DFT results

[GFN1-xTB (tight binding)] 2H-WSSe: theoretical band gap = 1.52 eV; vs measured: WSSe (P3m1): optical gap = 1.84 eV (film, 1 layer, photoluminescence band centre)